MS0 predicts that LaMnBiO6 (P312) (remark: not the ground state) has a volume of 13.9 Å³ per atom.

PET-OMAD-S (machine-learned potential) gives α-silver gallate (R$\bar{3}$m) (uniaxially strained by +1% along [11$\bar{2}$0]) a volume of 12.0 Å³ per atom. As measured, unstrained AgGaO2 (Pna21) has a volume of 13.59 Å³/atom (293 K, diffraction).

PET-MAD-S 1.6 (machine-learned potential) gives monoclinic Cl$_6$CsFr$_2$I$_3$ (C2/m) a volume of 35.4 Å³ per atom.

SevenNet-0+D3(BJ) (machine-learned potential) gives triclinic AgAuBr$_2$Cl$_2$ (P$\bar{1}$) a volume of 25.8 Å³ per atom.